Calculations on N3Sc2Y(001) in Immm (d_slab = 14.7 Å) with PBEsol yield a work function Φ of 3.59 eV.
Calculations on La3STe2 in I4/mmm with PET-OMAD-S (machine-learned potential) yield a Hill shear modulus of 15.65 GPa, an E_Hill of 43.26 GPa, an elastic constant C11 of 81.15 GPa, an elastic constant C12 of 80.44 GPa, an elastic constant C13 of 22.84 GPa and an elastic constant C33 of 137.3 GPa.
With LAK, we obtain for AlIn2P3(100) in I-4m2 (d_slab = 8.1 Å) (remark: doubtful: it includes the strain energy of another functional's geometry) a specific surface energy of 0.83 J/m².
Calculations on wurtzite indium antimonide(11-20) in P6_3mc (d_slab = 4.6 Å) with PBEsol yield an ionization potential (IP) of 5.01 eV. Experimentally, InSb (F-43m) has an ionisation energy of 4.77 eV.
Calculations on Ge2O8SiSn in Immm with rev-vdW-DF2 (remark: doubtful: it includes the strain energy of another functional's geometry) yield a mixing energy relative to GeSiO4 and GeSnO4 in the Cmmm structure of 37.63 meV/atom.
Calculations on AuCuSb2 in P-3m1 with r²SCAN yield a density of states within about 0.2 eV of the Fermi energy of 0.409 states/eV per atom and a ⟨vF⟩ of 8.213 10⁵ m/s.
With rev-vdW-DF2, we obtain for epsilon-iron monosilicide(001) in P2_13 (d_slab = 11.2 Å) (remark: doubtful: the average over energy may be far from the value at the Fermi level itself, and can even change the other way) a density of states within about 0.2 eV of the Fermi energy of 1.159 states/eV per atom.
Calculations on AlAs2B in R3m with PBE yield an average volume per atom of 18.7 Å³ per atom.
With PET-MAD-S 1.6 (machine-learned potential), we obtain for Al2InN3(11-20) in P3m1 (d_slab = 6.5 Å) a specific surface energy of 1.76 J/m².
Calculations on Cd(Al) (next to 11 Al and 4 Cu) in Al4AuCu in Cmme (3.12% Cd substitution) with PBEsol yield a unit cell dimension a of 5.168 Å, a unit-cell edge length b of 8.587 Å, a unit-cell parameter c of 8.683 Å, an average of the 15 shortest interatomic distances from the doping site of 2.997 Å and a lattice volume change on a per-atom basis of 0.687 %.
With PBEsol, we obtain for a film, in (10-10) orientation, of AuCdSn2 (around 12 Å in thickness, indices relative to the ordered structure's axes) a density of states within about 0.2 eV of the Fermi energy of 0.386 states/eV per atom.
With rev-vdW-DF2, we obtain for a nanosheet of BiGeS4Sb in R3m (2L) (remark: doubtful) an electron affinity of 5.21 eV.
Calculations on Al2NP(11-20) in P3m1 (d_slab = 6.9 Å) with LDA yield an ionization potential (IP) of 5.42 eV.
Calculations on Nb(Ta) in a sheet of tantalum diselenide (substitution level 1/12) with r²SCAN yield a work function Φ of 4.91 eV.
With HSE06@PBE, we obtain for ordered Ga0.5Al0.5P(11-20) in R3m (d_slab = 7.8 Å) an ionization potential (IP) of 6.02 eV.
Calculations on the (010) facet of iridarsenite (iridium diarsenide) in P2_1/c (d_slab = 6.1 Å) with MACE-MPA-0+D3(BJ) (machine-learned potential) yield a specific surface energy of 1.74 J/m².
With r²SCAN, we obtain for a neutral Pb-on-Si antisite in Pb3Si2C in I-4m2 (30-atom cell) an average nearest-neighbor outward relaxation at the defect site of 0.212 Å and a largest displacement of a host atom of 0.292 Å.
Calculations on InSn(10-10) in P6_3/mmc (d_slab = 12.0 Å) with revPBE yield a work function Φ of 3.83 eV.
Calculations on Hf2Se3Te3Zr in Cm with PBE+D3(BJ) yield a calculated energy band gap of 0.00 eV.
Calculations on AuFeSe2(11-20) in R3m (d_slab = 6.2 Å) with SevenNet-0 (machine-learned potential) (remark: doubtful: the cells may differ in a second way, such as a distortion that only some of them made, so their differences needn't come from the stated change) yield a specific surface energy of 0.15 J/m².
With PBEsol, we obtain for Al3As2In3P3Sb in Cm a ρ of 4.364 g/cc, an average nearest-neighbor distance ⟨dNN⟩ of 2.452 Å, a unit cell dimension a of 15.30 Å, a unit-cell edge length b of 4.141 Å, a unit-cell parameter c of 9.853 Å and an interaxial angle β in the conventional cell of 105.7 deg.
Calculations on As(Te) (site 3 of 6) in BiSb3Te6 in P1 (substitution level 1/18) with PET-OMat-S+D3(BJ) (machine-learned potential) yield a substitution energy of 0.69 eV.
Calculations on Au(Pd) in PdPtSi in C2/m (substitution level 1/8) with PBEsol yield a density of states within about 0.4 eV of the Fermi energy of 0.323 states/eV per atom.
Calculations on Cd2MgS4Zn in P3m1 with PBEsol yield a unit cell dimension a of 4.006 Å, a unit-cell parameter c of 13.13 Å, a ρ of 4.028 g/cc, an average nearest-neighbor distance ⟨dNN⟩ of 2.428 Å and a minimum nearest-neighbour distance of 2.323 Å.
Calculations on scandia(100) in C2/m (d_slab = 5.6 Å) with PBEsol yield a specific surface energy of 0.92 J/m².
Calculations on Co3GeSi3Ti2 in Amm2 with MACE-MPA-0 (machine-learned potential) yield an average volume per atom of 13.1 Å³ per atom.
Calculations on Al2Ga5InP6Sb2 in Pm with MACE-MPA-0+D3(BJ) (machine-learned potential) yield an enthalpy of formation of -0.28 eV per atom.
With r²SCAN, we obtain for Ag substituting for Hg (site 1 of 3) in Cd3Hg3Se2Te4 in P1 (1 in 6) a calculated electronic gap between occupied and empty levels of 0.000 eV.
Calculations on Au5Sn in R32 with PBE yield a unit cell dimension a of 5.154 Å and a unit-cell parameter c of 14.78 Å. In the lab, it shows a = 5.092, c = 14.333 Å (diffraction).
With PBE+D3, we obtain for O(N) (next to 4 Ga) in AlGa3N2P2 in Cm (substitution level 1/8) (remark: doubtful: it includes the strain energy of another functional's geometry) a substitution energy of -1.37 eV.
With PBE, we obtain for Fe2Ni3Ru in P4/mmm a density of states within about 0.2 eV of the Fermi energy of 0.901 states/eV per atom, a spin polarization P close to the Fermi level of -15.18 % and a largest atomic spin magnetic moment of 2.682 μB.
Calculations on N substituting for C (next to 6 Hf) in Al4Hf2C5 in R-3m (20% N) with AM05 yield a density of states within about 0.4 eV of the Fermi energy of 0.131 states/eV per atom.